compound; symmetry; system; measured; method; remark; incompressibility [GPa]
Cs2IBr; P4/mmm; -; -; DFT-PBEsol; -; 14
zinc-blende GaP; F-43m; -; bulk modulus = 87.4 GPa (zincblende, EXAFS); DFT-PBEsol; -; 85
zinc-blende cadmium telluride; -; +1% biaxial strain parallel to (001); unstrained CdTe (zincblende, F-43m): bulk modulus = 42.4 GPa; DFT-PBEsol; -; 40
full-Heusler ScPd2Sn; -; -; -; DFT-PBEsol; -; 142
hcp ruthenium; P63/mmc; pressure: 3 GPa; Ru (P63/mmc) at ambient pressure: bulk modulus = 321 GPa; PET-OMAD-S (machine-learned potential); -; 338
indium(I) bromide; Cmcm; -; -; PET-OMAD-S (machine-learned potential); -; 21
IrCuAl2; P4/mmm; -; -; DFT-PBEsol; -; 180
O3-NaScO2; R-3m; -; -; DFT-PBEsol; -; 111
cubic sodium sulfide; -; -3% biaxial strain parallel to (110); unstrained Na2S (antifluorite, Fm-3m): bulk modulus = 49.4 GPa (isothermal, literature value used as model input); DFT-PBEsol; -; 35
rutile germanium dioxide; -; +3% biaxial strain parallel to (001); unstrained GeO2 (rutile, P42/mnm): bulk modulus = 258 GPa (K' assumed 7); DFT-PBEsol; -; 169
B1 magnesium selenide; -; pressure: 1.5 GPa; MgSe (Fm-3m): bulk modulus = 62.8 GPa (powder, energy-dispersive X-ray diffraction under pressure); DFT-PBEsol; -; 71
TiMoCu2; P-6m2; -; -; EAM (force field); doubtful: it relaxed to a cell whose proportions differ from the given one's by over 8%; 88
ordered GaP0.5As0.5; R-3m; cell parameters taken from Al2PAs; -; GFN1-xTB (tight binding); -; 124
ordered HfSi0.75Ge0.25S; I-42m; -; -; DFT-PBEsol; -; 147
SnSi3O8; Immm; -; -; DFT-PBEsol; -; 256
CuGeP2; I-42d; -; -; DFT-PBEsol; -; 93
AlB2-type vanadium diboride; -; pressure: 15 GPa; VB2 (P6/mmm) at ambient pressure: bulk modulus = 322 GPa; PET-OMAD-S (machine-learned potential); -; 315
wurtzite AlN; P63mc; +0.5% biaxial strain in the (0001) plane; unstrained AlN (wurtzite, P63mc): bulk modulus = 208 GPa; DFT-PBEsol; -; 196
Nowotny–Juza LiCdN; -; -; -; DFT-PBEsol; -; 98
α-copper gallium oxide; -; -; bulk modulus = 202 GPa (delafossite, powder); DFT-PBEsol; -; 167
B2NP; Cm; -; -; PET-OMat-S+D3(BJ) (machine-learned potential); -; 184
Ca2PdO3; Immm; -; -; DFT-PBEsol; -; 124
gold(I) sulfide; Pn-3m; -; bulk modulus = 16.4 GPa (cubic cuprite-type, powder, 300 K, diamond-anvil cell synchrotron XRD); DFT-PBEsol; -; 82
rock-salt sodium chloride; Fm-3m; -; bulk modulus = 24 GPa (300 K); DFT-PBEsol; -; 26
AgNiAl3; P3m1; -; -; PET-OMat-S (machine-learned potential); -; 109
GaAl2P2Sb; P3m1; -; -; DFT (LDA); -; 76
SrPbF4; P4/mmm; -; -; PET-OMAD-S (machine-learned potential); -; 74
AuSb2; Pa-3; at 2 GPa; -; DFT-PBEsol; -; 98
Ir3RhAl4; Im-3m; -; -; PET-OMAD-S (machine-learned potential); -; 219
pyrite-type ruthenium disulfide; -; -; -; DFT-PBEsol; -; 197
cubic perovskite cesium calcium bromide; Pm-3m; -; -; DFT-PBEsol; -; 22
CaCo2Ge2; I4/mmm; -; -; DFT-PBEsol; -; 109